Computed values

Task: estimate the SevenNet-0 (machine-learned potential) result for NiPtF₆ (space group R3̄) ((101̄0)-plane biaxial strain: +0.75%) (remark: without LO-TO splitting).
Answer: top zone-centre optical mode 580 cm⁻¹

Q: What does r²SCAN give for Mg₂ZnO₃ (space group C2/c)?
A: The ΔH_f is -2.50 eV/atom.

Task: estimate the r²SCAN result for Zn₃Sn₃Sb₅P (space group Cm).
Answer: density ρ 5.532 g/cc, mean distance to the closest neighbouring atom 2.608 Å, unit-cell edge length a 7.563 Å, lattice constant b 13.11 Å, lattice parameter c 7.637 Å and β (conventional cell) 109.1 deg

Task: estimate the DFT-LDA result for BaCdO₂ (space group P3₁21).
Answer: cell volume per atom 18.8 Å^3/atom
In experiments on BaCdO2 (Pnma), the volume is 16.86 Å³/atom (diffraction).

Task: estimate the MS-B86bl result for HfCoP (space group P-6m2).
Answer: calculated bandgap 0.00 eV

Q: What does r²SCAN give for NbOsSb (space group F4̄3m)?
A: The conduction-band effective mass is 0.30 m_0.

Q: What does BEEF-vdW give for Fe₃GaPb₂ (space group P6/mmm)?
A: The cell volume per atom is 19.0 Å^3/atom.

Q: What does HSE06+BSE give for BaO₂ (barium dioxide) (space group Cmcm) (-3.6% [010] uniaxial strain)?
A: The binding energy of the lowest zero-momentum exciton is 1.752 eV and the RI at 589 nm (incl. excitons) is 1.906.
Experimentally, unstrained BaO2 (I4/mmm) has a refractive index of 1.775 (at 589 nm, middle principal value).

Task: estimate the evGW0@PBEsol result for ordered In₀.₅Al₀.₅BP₂ (space group Pmm2).
Answer: calculated bandgap 1.00 eV

Q: What does GGA-PBEsol give for CsCaCO₃F (space group P6̄m2)?
A: The single-crystal elastic constant C33 is 88.77 GPa, the single-crystal elastic constant C44 is 17.38 GPa, the Hill-averaged Poisson ratio is 0.328, the longitudinal acoustic velocity (polycrystalline average) is 4.653 km s⁻¹, the shear sound speed (polycrystalline) is 2.353 km s⁻¹ and the Debye characteristic temperature from elastic data is 312.4 K.

Q: What does r2SCAN+D3(BJ) give for Sn3GeS2Se6 (space group Pm)?
A: The ΔH_f is -0.40 eV/atom.

Task: estimate the SOGGA11 result for CaAlPO (space group P6₃mc) (remark: without LO-TO splitting).
Answer: top zone-centre optical mode 785 cm⁻¹

Task: estimate the r²SCAN result for Tl₂PbCl₆ (space group P3̄m1) (remark: without LO-TO splitting).
Answer: top zone-centre optical mode 273 cm⁻¹

Q: What does HSE give for La₂NiZnC (space group P4/mmm)?
A: The bulk elastic modulus is 82 GPa.

Task: estimate the r²SCAN result for Na2SrAsF (space group P4/mmm).
Answer: ΔH_f -1.78 eV/atom

Task: estimate the HSE result for Mg8SeSTe6 (space group Pm).
Answer: unit-cell edge length a 7.233 Å, lattice constant b 8.926 Å, lattice parameter c 7.723 Å, density ρ 3.567 g/cc, mean distance to the closest neighbouring atom 2.627 Å and β (conventional cell) 90.01 deg